Calculated properties

Y₄As₂Te₃ (space group P-6m2, #187)
functional: MACE-MPA-0+D3(BJ) (machine-learned potential)
wavenumber of the lowest-lying optical phonon at the Brillouin zone centre (negative if imaginary): -38.43 1/cm

MoVC₂ (space group P6₃mc, #186), at a pressure of 6 GPa
functional: DFT (PBE)
electronic DOS g(E_F): 0.764 states/eV per atom

Y₂InGaO₆ (space group R3, #146)
functional: DFT (PBEsol)
V/N: 13 Å³/atom

La₃YO₆ (space group Cm, #8), +1% biaxial strain parallel to (001)
functional: DFT (PBEsol)
remark: doubtful
hole effective mass (harmonic mean over directions): 2.304 m_0

EuPd₂Ge₂ (space group P4/nmm, #129)
functional: PW91
net magnetic moment μ: 1.4 μB per atom

MgCd₂ZnS₄ (space group P3m1, #156), uniaxially strained by -2.4% along [11-20]
functional: DFT (PBEsol)
mean lateral strain ε_lat: 0.803 %

SbSI (space group Pnma, #62)
functional: PBE+D3(BJ)
V/N: 29 Å³/atom
experiment: volume = 29.49 Å³/atom (diffraction)

WMoP₂Cl₂ (space group P-6m2, #187)
functional: PBE+D3(BJ)
compression modulus: 68 GPa

YSc2InN4 (space group Pmm2), -2% biaxial strain in the (001) plane
functional: r2SCAN meta-GGA
unit-cell parameter a: 3.225 Å
b: 4.568 Å
unit-cell edge length c: 6.647 Å
density ρ: 5.930 g/cm3
average nearest-neighbor distance ⟨d_NN⟩: 2.256 Å
smallest first-neighbour distance of indium: 2.285 Å

alpha-CsSnI3 (space group Pm-3m)
functional: r2SCAN meta-GGA
V/N: 49 Å³/atom
experiment: CsSnI3 (Pnma): volume = 43.59 Å³/atom (300 K, diffraction)

BaSrZrTiO₆ (space group Pmm2, #25), uniaxially strained by -1.5% along [001]
functional: DFT (PBE)
calculated smallest direct gap: 2.458 eV

LaYAl₂O₆ (space group P4/mmm, #123), at a pressure of 5 GPa
functional: DFT (PBEsol)
V/N: 10 Å³/atom

In₂GaAlSb₄ (space group R3m, #160)
functional: PET-OMat-S (machine-learned potential)
stiffness matrix element C44: 18.68 GPa
Poisson's ratio (Voigt–Reuss–Hill average): 0.285
H_V (empirical estimate): 3.165 GPa
longitudinal acoustic velocity (polycrystalline average): 3.706 km/s
polycrystalline transverse sound velocity: 2.033 km/s
Θ_D (elastic): 209.8 K

ThPt₅ (space group P6/mmm, #191)
functional: r2SCAN meta-GGA
remark: doubtful: it includes the strain energy of another functional's geometry
formation energy from the elements: -0.9 eV per atom

Nb₂TiRe (space group P2/m, #10), -1.2% biaxial strain parallel to (001)
functional: DFT (PBE)
electronic density of states near the Fermi level (within about 0.2 eV): 1.048 states/eV per atom
strain energy: 4.505 meV atom⁻¹
mean in-plane stress σ_∥ (positive = tensile): -3.213 GPa

TiSeTe, two-dimensional crystal
functional: DFT (PBE)
electronic density of states near the Fermi level (within about 0.2 eV): 0.442 states/eV per atom